Simulation summary

| compound | space group | system | functional | remark | result | experimental value |
|---|---|---|---|---|---|---|
| triclinic Ba3Ni6V2O8(AsO4)4 | No. 1 | - | r2SCAN | - | crystal density 5.16 g/cm^3; signed distance to the hull of all other phases (positive above) 0 meV/atom; cohesive energy of the solid 5.11 eV/atom | - |
| orthorhombic SrLa3MgAlO8 | No. 38 | - | r2SCAN | - | E_f -3.46 eV/atom | - |
| Li2B2S5 | Cmcm | - | r2SCAN | - | E_f -0.83 eV/atom | - |
| Fe4Ni | I4/m | double counting: fixed, bands: r2scan, kelvin: 300 | r2SCAN+DMFT at 300 K with a fixed double counting | - | minimum of the magnetic-ion character at the VBM and at the CBM (DMFT, 0 if gapless or if the gap is set by a wide band) 0.00 % | - |
| tetragonal ErZnAsO | No. 129 | - | HSE06, without spin-orbit coupling | 4f levels left out | computed band gap E_g in the photovoltaic cell 1.74 eV | - |
| triclinic Cr6O11 | No. 2 | - | r2SCAN+U+rVV10 | - | magnetic moment 0.82 Bohr magnetons per atom | - |
| orthorhombic Sr2Fe2O5 | No. 69 | - | HSE06 fit to orders, Monte Carlo | classical, and 636 K with the quantum factor | T_N (HSE06, fit to magnetic configurations) 454 K | Sr2Fe2O5 (brownmillerite, Ima2): Néel temperature = 700 K (approximate) |
| Li2VF5 | C2/c | - | spin-polarised G₀W₀@HSE06 (with r2SCAN+U's spin-orbit coupling added) | - | energy separation between spin-up and spin-down conduction band minima from one-shot GW on HSE06 with spin-orbit interaction 0.00 eV; SOC-corrected G₀W₀ bandgap (HSE06 starting point) 6.49 eV; onset of unoccupied d states measured from E_C (G0W0+SOC, HSE06 starting point) 0.00 eV | - |
| tetragonal LaPdPtGa2 | No. 129 | - | r2SCAN | - | cell volume per atom 19.6 Å³ per atom | - |
| tetragonal La16Ni8O33 | No. 82 | - | r2SCAN | - | crystal density 7.06 g/cm^3; signed distance to the hull of all other phases (positive above) 11 meV/atom; cohesive energy of the solid 6.34 eV/atom; total density of states (TDOS) at E_F 0.01 per eV per atom | - |
| monoclinic AlPSe2S2 (201) | No. 5 | - | r2SCAN | - | γ_surf 0.04 J m-2 | - |
| double perovskite Sr2YSbO6 (10-1) | - | - | r2SCAN | - | γ_surf 1.36 J m-2 | - |
| trigonal Ti3MoGa2 | No. 164 | - | r2SCAN | - | E_f -0.51 eV/atom | - |
| orthorhombic CrTeCl | No. 59 | - | r2SCAN+rVV10 | - | cell volume per atom 24.4 Å³ per atom | - |
| Au2ZnGa2 | P63/mmc | (20-21) surface | r2SCAN | - | γ_surf 0.74 J m-2 | - |
| low cordierite Mg2Al4Si5O18 (201) | - | - | r2SCAN | perhaps lowered by a distortion | γ_surf 1.56 J m-2 | - |
| triclinic Li3BP2O8 (010) | No. 2 | - | r2SCAN | - | γ_surf 0.51 J m-2 | - |
| tetragonal Cu2BeGeTe4 | No. 121 | - | HSE06+D3 | - | E_f -0.18 eV/atom | - |
| Co9Si4B2 | I-42m | - | r2SCAN | - | maximum local magnetic moment 0.85 μ_B; μ_0M_s 0.498 T; unsigned degree of spin polarisation at E_F 17 %; magnetic energy difference ΔE = E_other − E_FM (lowest-energy other order) 44 meV per magnetic atom | - |
| tetragonal Ta4MoC4 | No. 87 | - | r2SCAN+DMFT at 600 K with a fixed double counting | - | minimum of the magnetic-ion character at the VBM and at the CBM (DMFT, 0 if gapless or if the gap is set by a wide band) 0.00 % | - |
| cubic PdGa2 | No. 225 | - | r2SCAN | - | cell volume per atom 17.3 Å³ per atom | - |
| orthorhombic Ag4HfTe4 | No. 55 | - | r2SCAN | - | incompressibility 47 GPa | - |
| rhombohedral Co4AlGe3 | No. 146 | - | r2SCAN | - | incompressibility 177 GPa | - |
| trigonal K3NaP2O6F2 | No. 164 | - | HSE06 | - | computed minimum vertical gap between the valence and conduction bands 6.51 eV | - |
| Li2Mo(PO4)2 | P-3 | - | r2SCAN+U | - | rigidity modulus 33 GPa; Young's modulus 87 GPa | - |
| orthorhombic SrAlH5 | No. 57 | - | r2SCAN | - | cell volume per atom 10.4 Å³ per atom | volume = 10.49 Å³/atom (diffraction) |
| cubic Hg3Te2Br2 | No. 199 | - | GW (G₀W₀@HSE06) | - | computed band-gap energy 3.20 eV | band gap = 2.7 eV (cubic) |
| In4AsP3 | Amm2 | - | r2SCAN | - | cell volume per atom 26.4 Å³ per atom | - |
| B-phase vanadium dioxide | - | - | r2SCAN | - | crystal density 4.07 g/cm^3; signed distance to the hull of all other phases (positive above) -12 meV/atom; cohesive energy of the solid 6.09 eV/atom; total density of states (TDOS) at E_F 0.30 per eV per atom | density = 4.05 g/cm³ (VO2(B)); VO2 (P21/c): cohesive energy = 5.96 eV per atom (heats of formation) |
| tetragonal CaCo2B2 | No. 139 | - | r2SCAN | - | crystal density 4.82 g/cm^3; signed distance to the hull of all other phases (positive above) -15 meV/atom; cohesive energy of the solid 5.13 eV/atom; total density of states (TDOS) at E_F 0.16 per eV per atom | - |
| cubic SnF3 | No. 225 | - | r2SCAN | - | crystal density 3.54 g/cm^3; signed distance to the hull of all other phases (positive above) 36 meV/atom; cohesive energy of the solid 4.04 eV/atom | - |
| rhombohedral Cu3Ti3S8 | No. 166 | - | r2SCAN | - | incompressibility 95 GPa | - |